{"formula": "Zn2SeTe", "sg": "I-42d", "case": "(110) surface, 10.4 Å film", "xc": "HSE06", "calculated Eg [eV]": 2.6, "measured": "bulk ZnSe0.5Te0.5 (alloy, F-43m): band gap 2.3 eV"}
{"formula": "Yb-Hg compound YbHg", "sg": "Pm-3m", "case": "(110) facet, 13.0 Å film", "xc": "HSE06", "calculated Eg [eV]": 0.0}
{"formula": "Ti2NiAs", "sg": "P21/m", "case": "(010) surface, 7.1 Å film", "xc": "LDA", "calculated Eg [eV]": 0.0}
{"formula": "Mn-Fe-Pt-Ni compound MnFePt2Ni8", "sg": "C2/m", "xc": "PBEsol+DMFT", "calculated Eg [eV]": 0.0}
{"formula": "MnSbTe", "sg": "P3m1", "xc": "HISS", "calculated Eg [eV]": 0.0}
{"formula": "Ti-Ta-Nb-Ru compound Ti3TaNb2Ru6", "sg": "P-3m1", "xc": "HISS", "calculated Eg [eV]": 0.0}
{"formula": "Ni-Au compound Ni4Au", "sg": "C2/m", "xc": "BLYP", "calculated Eg [eV]": 0.0}
{"formula": "CsSbF4", "sg": "C2", "xc": "r2SCAN+D3(BJ)-ATM", "calculated Eg [eV]": 4.9}
{"formula": "Sn5Ge3Te4", "sg": "Cm", "xc": "HSE06", "calculated Eg [eV]": 0.0}
{"formula": "palladium gold bismuth antimonide (Pd3AuBi6Sb2)", "sg": "R-3", "xc": "r2SCAN+SOC", "calculated Eg [eV]": 0.0}
{"formula": "MgLa2Cu2", "sg": "P4/mbm", "case": "(101) surface, 5.2 Å film", "xc": "HSE06", "calculated Eg [eV]": 0.0}
{"formula": "HfZrIr6B", "sg": "F-43m", "xc": "sX-LDA", "calculated Eg [eV]": 0.0}
{"formula": "actinium lanthanum thallium telluride (AcLaTl2Te4)", "sg": "P2/m", "xc": "PBEsol", "calculated Eg [eV]": 0.9}
{"formula": "Ag2CdGeS4", "sg": "I-42m", "case": "(100) surface, 13.9 Å film", "xc": "N12", "calculated Eg [eV]": 0.9, "measured": "bulk Ag2CdGeS4 (Pna21): band gap 2.32 eV (UV/vis/NIR diffuse reflectance)"}
{"formula": "FeCuO", "sg": "P4/nmm", "xc": "MVS", "remark": "not the ground state", "calculated Eg [eV]": 0.0}
{"formula": "Mg4NbSbAs6", "sg": "Cm", "xc": "HSE06", "calculated Eg [eV]": 0.6}
{"formula": "SnPtS2Se2", "sg": "Cm", "case": "2D sheet, 2 layers", "xc": "HISS", "calculated Eg [eV]": 1.6}
{"formula": "In3GaAl4Sb3As5", "sg": "Pm", "xc": "evGW0@r2SCAN", "calculated Eg [eV]": 1.1}
{"formula": "C14 Laves phase Mg2Eu(10-10) slab", "case": "10.8 Å film", "xc": "HSE06", "calculated Eg [eV]": 0.0}
{"formula": "Y-Cu-Ga-Al compound Y3CuGa2Al3", "sg": "P-62m", "xc": "HSEsol", "calculated Eg [eV]": 0.0}
{"formula": "gadolinium niobium oxide (GdNbO4)", "sg": "P2/c", "xc": "HSE06", "calculated Eg [eV]": 4.9, "measured": "GdNbO4 (monoclinic fergusonite, C2/c): band gap 4.93 eV (powder, UV-vis diffuse reflectance)"}
{"formula": "Li-Ca-Bi compound LiCaBi", "sg": "Pnma", "case": "(100) facet, 11.5 Å film", "xc": "HSEsol", "calculated Eg [eV]": 0.9}
{"formula": "Ti-Ni-Pt-Al compound Ti2NiPtAl10", "sg": "I4/mmm", "xc": "r2SCAN+rVV10", "calculated Eg [eV]": 0.0}
{"formula": "CrCo5Ga4", "sg": "P4/mmm", "case": "(101) surface, 8.3 Å film", "xc": "optPBE-vdW", "calculated Eg [eV]": 0.0}